Calculated properties

BEEF-vdW run on demicheleite-(Br) (BiSBr) in Pnma finished: length of lattice vector a = 8.604 Å, unit cell dimension b = 4.136 Å, c = 10.527 Å [observed: a = 8.02, b = 4.01, c = 9.7 Å (diffraction, on the paper's own axes)]
r2SCAN+rVV10, corrected for spin-orbit coupling run on bismuth selenoiodide in Pnma finished: theoretical minimum vertical gap between the valence and conduction bands = 1.13 eV [observed: BiSeI (Pnma): smallest direct gap = 1.39 eV (film, room-temperature photoluminescence peak)]
revPBE run on Cu₃MgO₆H₆Cl₂ in P-3m1 finished: formation energy = -0.9 eV/atom
HSE run on zinc telluride in F-43m finished: effective isotropic shear modulus μ = 24.3 GPa, E_iso = 62.2 GPa, isotropic Poisson's ratio = 0.280, C11 = 68.6 GPa, C12 = 36.5 GPa, C13 = 36.5 GPa [observed: shear modulus = 23.5 GPa, Young's modulus = 64 GPa (zincblende, isotropic polycrystal average), Poisson's ratio = 0.3, C11 = 71.34 GPa (cubic, single crystal, 298 K, constant E), C12 = 40.8 GPa (zincblende, 298 K)]
rev-vdW-DF2 run on KCN in Pmmn finished: formation energy = -0.3 eV/atom [observed: KCN (Fm-3m): formation enthalpy = -113 kJ/mol, or -0.3904 eV/atom (298 K)]
GGA-PBE run on antifluorite sodium telluride finished: volume per atom = 33 Å³/atom [observed: volume = 32.42 Å³/atom (diffraction)]
PBE+D3 run on AgBiP2S6 in P-1 finished: volume per atom = 21 Å³/atom [observed: volume = 21.67 Å³/atom (293 K, diffraction)]
revTPSS run on orthorhombic tantalum(V) nitride finished: formation energy = -1.0 eV/atom [observed: formation enthalpy = -849.8 kJ/mol (powder, high-temperature oxide melt drop solution calorimetry)]
r2SCAN+rVV10 run on silicon-I finished: length of lattice vector a = 5.436 Å [observed: a = 5.43 Å (diamond, 300 K)]
evGW0 run on orthorhombic SrPbO3 in Pnma, on the r2SCAN structure finished: theoretical minimum vertical gap between the valence and conduction bands = 1.66 eV [observed: band gap = 1.76 eV (optical)]
PBE0 run on cubic Laves phase Pt₂La finished: volume per atom = 20 Å³/atom [observed: volume = 19.63 Å³/atom (diffraction)]
revPBE+D3 run on A15 Mo3Ga in Pm-3n finished: volume per atom = 15 Å³/atom [observed: volume = 15.06 Å³/atom (40 K, diffraction)]